Simulation summary

Ge2SCl2 (space group Cmcm)
functional: r2SCAN+rVV10
volumetric mass density: 2.95 g/cm^3
energy relative to the most stable decomposition products: 37 meV/atom
E_coh: 3.42 eV atom⁻¹

half-Heusler CaAuBi
functional: DFT-r2SCAN
formation energy per atom: -0.82 eV atom⁻¹

lead hafnate (space group R3c)
functional: DD-r2SCANH with spin-orbit coupling
theoretical E_gap: 4.25 eV
observed: PbHfO3 (perovskite, Pbam): band gap 3.4 eV (optical measurement)

BaPd2Si2 (barium palladium silicide) (space group P4/nmm)
functional: DFT-r2SCAN
total magnetic moment per atom: 0.00 μ_B/atom

KPt2 (space group Pmma), wavelength: 633, thickness: 10
functional: DFT-PBEsol
colour coordinate b*: 4
C*ab: 4
solar absorptance of a flat surface: 39 %
visible light transmittance of a film 10 nm thick: 53 %
spectral bandwidth of optical hyperbolicity: 3.23 eV
reflectance difference between polarizations at 633 nm: 62 points

CaPoO3 (space group R3c)
functional: a calculation of effective masses (r2SCAN on HSE06's structure, without spin-orbit coupling)
r2SCAN-calculated average mh*: 0.39 m₀
DOS effective mass of electrons mde: 4.20 m₀
m*e along the lightest axis: 0.96 m₀
electron effective mass in the heaviest direction: 1.14 m₀
CB to CB+1 separation ΔE at the CBM k-point: 0.16 eV
m*_DOS,h: 0.38 m₀

TlSr2NbO6 (thallium strontium niobium oxide) (space group R-3)
functional: DFT-HSE06
theoretical E_gap: 3.73 eV

LuAg2 intermetallic (space group I4/mmm)
functional: DFT-PBEsol
ratio of the resistivity along the least conductive direction to that along the most conductive: 1.03
smallest principal value of the phonon-limited resistivity tensor at 300 K: 7.46 μΩ cm
square-wire resistivity ρ (w = 8 nm, T = 300 K): 21.5 μΩ cm
τ_Drude(300 K): 26.1 fs
ħω_p (PBEsol): 4.98 eV
ρph(77 K) from Ziman's resistivity formula: 1.50 μΩ cm

Na2Mo2O7 (space group Cmce)
functional: r2SCAN+rVV10
total magnetic moment per atom: 0.00 μ_B/atom

stannite Cu2ZnSiTe4
functional: DFT-r2SCAN
m*e along the lightest axis: 0.21 m₀
electron effective mass in the heaviest direction: 0.29 m₀
DOS effective mass of electrons mde: 0.37 m₀
CB to CB+1 separation ΔE at the CBM k-point: 1.19 eV
minimum CB to CB+1 separation ΔE_min around the CBM: 0.81 eV
lowest hole effective mass in any crystal direction: 0.43 m₀

NaIrS2 (sodium iridium sulfide) (space group R-3m)
functional: an optimally tuned hybrid (PBE-based)
tuned short-range Fock exchange fraction α: 12.9 %
Wannier function spread (tuning orbital): 1.49 Å²

Mg6SbAsN2 (space group P4/mmm), carriers: holes
functional: a calculation of masses (PBEsol's bands fitted to HSE06's, with spin-orbit coupling)
HSE06 mean hole effective mass mh*: 0.27 m₀
smallest principal hole effective mass (HSE06): 0.13 m₀
maximum effective mass of holes over all directions with the HSE06 hybrid functional: 0.65 m₀
m*_DOS,h (HSE06): 0.33 m₀
assured valence-band density of states effective mass at the HSE06 level: 0.33 m₀
p-type Fermi surface complexity factor calculated with the HSE06 hybrid functional: 1.3

Ba2(IO3)(OH)3 (space group P31m)
functional: DD-r2SCANH with spin-orbit coupling
theoretical E_gap: 6.21 eV

NaTmPb2 intermetallic (space group P4/mmm)
functional: DFT-r2SCAN
volumetric mass density: 9.01 g/cm^3
energy relative to the most stable decomposition products: 28 meV/atom
DOS at the Fermi level: 0.30 per eV per atom

BaPtCdIn2 intermetallic (space group I4mm)
functional: isotropic Eliashberg theory in PBEsol
Tc (isotropic Migdal–Eliashberg): 1.5 K

NaCu4Sb2 (sodium copper antimonide) (space group R-3m)
functional: DFT-r2SCAN
formation energy per atom: -0.12 eV atom⁻¹

cubic distrontium silicide
functional: r2SCAN, of the electrons alone, at long wavelengths
refraction index: 3.060
birefringence magnitude: 0.000

AuIrTe4 (gold iridium telluride) (space group P-3m1)
functional: r2SCAN+D4
total magnetic moment per atom: 0.00 μ_B/atom

CsLi2TlCl4 (cesium lithium thallium chloride) (space group P-4m2)
functional: DFT-r2SCAN
optical dielectric constant calculated with r2SCAN: 3.10

perovskite TlCrO3
functional: r2SCAN+U
maximum local magnetic moment: 2.41 μ_B
Js: 0.00 T
min(E_non-FM) − EFM: -21 meV per magnetic atom
observed: ordered moment 2.46 μB (for Cr, 1.5 K, neutron powder diffraction)

ordered SrBr0.5Cl1.5 (space group Pn-3m)
functional: r2SCAN, of the electrons alone
birefringence magnitude: 0.000
refraction index: 1.697

PtZnGe (platinum zinc germanide) (space group P42/mmc)
functional: anisotropic Eliashberg theory in r2SCAN
anisotropic Migdal–Eliashberg critical temperature Tc calculated with r²SCAN: 3.2 K

KBaIrH6 (space group F-43m)
functional: DFT-r2SCAN
static k value: 7.4

TlGaO2 (thallium gallium oxide) (space group R32)
functional: DFT-r2SCAN
maximum eigenvalue of the hole effective-mass tensor: 1.92 m₀
separation ΔE between the top valence band and the next lower band at the hole band edge: 0.86 eV
minimum CB to CB+1 separation ΔE_min around the CBM: 1.06 eV
minimum splitting between the top two valence bands near the VBM: 0.63 eV